Computed values

Q: What does SevenNet-l3i5 (machine-learned potential) give for Co<sub>5</sub>PdPt<sub>2</sub> (R3m)?
A: The mean atomic volume is 13.1 Å^3/atom.

Task: estimate the GGA-PBEsol result for Pb<sub>4</sub>SnS<sub>4</sub>Te (I4mm) (-0.5% uniaxial strain parallel to [100]).
Answer: mean atomic volume 27.6 Å^3/atom

Q: What does r²SCAN give for AlGaO<sub>3</sub> (R3c)?
A: The mean atomic volume is 9.1 Å^3/atom.

Task: estimate the rev-vdW-DF2 result for C<sub>3</sub>ClN (P2<sub>1</sub>/m) (under 4.5 GPa pressure).
Answer: mean atomic volume 13.7 Å^3/atom

Q: What does PET-OMat-S+D3(BJ) (machine-learned potential) give for RuIn3 (P42/mnm) (+2% biaxial strain in the (110) plane)?
A: The mean atomic volume is 22.9 Å^3/atom.

Task: estimate the GGA-PBEsol result for Cr<sub>6</sub>InP (Pm-3).
Answer: mean atomic volume 12.1 Å^3/atom

Q: What does HSE give for Pd<sub>5</sub>Ni<sub>7</sub> (Cmmm) (remark: doubtful: the cell isn't fully relaxed)?
A: The mean atomic volume is 13.3 Å^3/atom.

Q: What does GGA-PBEsol give for ZnCdGe<sub>2</sub>As<sub>4</sub> (P1)?
A: The mean atomic volume is 23.6 Å^3/atom.

Q: What does r²SCAN give for Sr<sub>2</sub>PdGa<sub>3</sub> (P-6m2)?
A: The mean atomic volume is 25.3 Å^3/atom.

Task: estimate the r²SCAN result for MgPt<sub>2</sub>Ni (P4/mmm) (ISPIN = 1).
Answer: mean atomic volume 14.0 Å^3/atom

Task: estimate the PET-OMat-S (machine-learned potential) result for orthorhombic CaCePd2As2 (Pmma, no. 51) (-1.6% uniaxial strain along [001]).
Answer: mean atomic volume 21.2 Å^3/atom

Q: What does r²SCAN give for K<sub>2</sub>CuCoH<sub>6</sub> (P-3m1)?
A: The mean atomic volume is 12.5 Å^3/atom.

Q: What does DFT-LDA give for Ni<sub>4</sub>InSn<sub>2</sub>Sb (I4/mmm)?
A: The mean atomic volume is 16.8 Å^3/atom.

Q: What does SCAN+rVV10 give for HfSnPtS<sub>6</sub> (P-31c)?
A: The mean atomic volume is 21.9 Å^3/atom.

Q: What does rev-vdW-DF2 give for As<sub>2</sub>S<sub>2</sub>Se (R-3m) (under biaxial strain of +0.75% in the (0001) plane)?
A: The mean atomic volume is 21.5 Å^3/atom.

Task: estimate the DFT-LDA result for MnRhAsO (Pmmn) (parallel spins) (remark: doubtful).
Answer: mean atomic volume 15.1 Å^3/atom

Task: estimate the HSE result for In<sub>4</sub>Al<sub>3</sub>Sb<sub>7</sub> (R3m) (R3m site ordering, fraction of unlike pairs = 43%).
Answer: mean atomic volume 32.5 Å^3/atom

Q: What does GGA-PBEsol give for Al8SiCN4S2 (Amm2) (-4.5% uniaxial strain along [100])?
A: The mean atomic volume is 13.6 Å^3/atom.

Task: estimate the PET-OMAD-S (machine-learned potential) result for V<sub>4</sub>Mo<sub>3</sub>Ru<sub>2</sub> (P-3m1) (under 4 GPa pressure).
Answer: mean atomic volume 13.5 Å^3/atom

Task: estimate the GGA-PBEsol result for ZrScRu (Pmmm).
Answer: mean atomic volume 18.4 Å^3/atom

Q: What does GFN1-xTB (tight binding) give for wurtzite BP (P6<sub>3</sub>mc)?
A: The mean atomic volume is 12.0 Å^3/atom.
When BP (F-43m) is measured, the volume is 11.77 Å³/atom (diffraction).

Task: estimate the GGA-PBEsol result for Ti2RuPt3Si4 (P-4m2) (at 15 GPa).
Answer: mean atomic volume 14.3 Å^3/atom

Q: What does DFT-LDA give for AsSbSeTe<sub>2</sub> (C2)?
A: The mean atomic volume is 28.1 Å^3/atom.

Task: estimate the MACE-MPA-0+D3(BJ) (machine-learned potential) result for UO<sub>2</sub>Br (Cmcm).
Answer: mean atomic volume 20.7 Å^3/atom
Experiment gives it a volume of 20.63 Å³/atom (diffraction).

Task: estimate the r²SCAN result for In<sub>2</sub>SiO (I-42d).
Answer: mean atomic volume 21.3 Å^3/atom

Task: estimate the PET-OMat-S (machine-learned potential) result for Ta4SnC2As (P-6m2).
Answer: mean atomic volume 15.1 Å^3/atom

Q: What does r²SCAN give for EuIrPb (P4/nmm) (under 4 GPa pressure)?
A: The mean atomic volume is 23.7 Å^3/atom.

Q: What does MACE-MPA-0 (machine-learned potential) give for TiW<sub>8</sub> (I4/mmm)?
A: The mean atomic volume is 16.0 Å^3/atom.

Q: What does SevenNet-0 (machine-learned potential) give for Ag3RuF7 (Cm)?
A: The mean atomic volume is 15.7 Å^3/atom.

Task: estimate the HSEsol result for RbAlPH (P63mc).
Answer: mean atomic volume 21.2 Å^3/atom

Task: estimate the GGA-PBEsol result for Ga<sub>7</sub>P<sub>2</sub>Bi<sub>2</sub>Sb<sub>3</sub> (R3m) (under 2 GPa pressure).
Answer: mean atomic volume 26.0 Å^3/atom

Q: What does r²SCAN give for Rb2KAg3Bi2 (R-3m)?
A: The mean atomic volume is 34.4 Å^3/atom.